Calculated properties

formula & symmetry & case & theory & theoretical minimum direct band gap [eV] & experimental value \\
\hline
ClGaS & R3m & - & HSE06+D3(BJ) & 3.967 & - \\
Hg$_{3}$MgS$_{2}$Te$_{2}$ & R3m & - & HISS & 0.233 & - \\
BaCN$_{2}$ & R$\bar{3}$m & biaxially strained by +1% in the (0001) plane, cell otherwise fixed & WC & 3.850 & - \\
CCa$_{2}$N$_{2}$O & R$\bar{3}$m & - & HSE06 & 5.410 & - \\
spinel GeMg$_{2}$O$_{4}$ & - & - & GW (G₀W₀@HSE06) & 6.686 & GeMg2O4 (spinel, Fd-3m): optical gap = 5.1 eV (film, spectroscopic ellipsometry) \\
indium aluminum nitride In$_{3}$AlN$_{4}$ & Amm2 & - & revPBE0 & 1.945 & - \\
AsCdInS & R3m & - & SOGGA11-X & 2.494 & - \\
strontium lead telluride SrPbTe$_{2}$ & R$\bar{3}$m & - & B3LYP & 2.593 & - \\
cesium zinc oxide Cs$_{2}$ZnO$_{2}$ & Ibam & - & LAK & 2.586 & - \\
CdMgZnSSe2 & Cc & +0.75% uniaxial strain along [010] & r²SCAN & 2.147 & - \\
BiBrSe & P6$_{3}$mc & (0001) biaxial strain, ε = +2.25% & r2SCAN+D3(BJ) & 1.578 & BiBrSe (Pnma): smallest direct gap = 1.54 eV (film, room-temperature photoluminescence peak) \\
scandium silver telluride ScAgTe$_{2}$ & R3m & - & MS2 & 1.309 & - \\
InNbRbTe$_{4}$Tl & I222 & lattice fixed to that of CsTlInNbTe$_{4}$ & HSE06 & 1.814 & - \\
Ga$_{4}$HgP$_{4}$Se & R3m & - & DD-RSH-CAM & 1.686 & - \\
IrPS & Pmn2$_{1}$ & - & HSEsol & 2.411 & - \\
As$_{4}$BrKO$_{6}$ & P6/mmm & lattice fixed to that of KAs$_{4}$O$_{6}$Cl & vdW-DF-C09 & 3.064 & - \\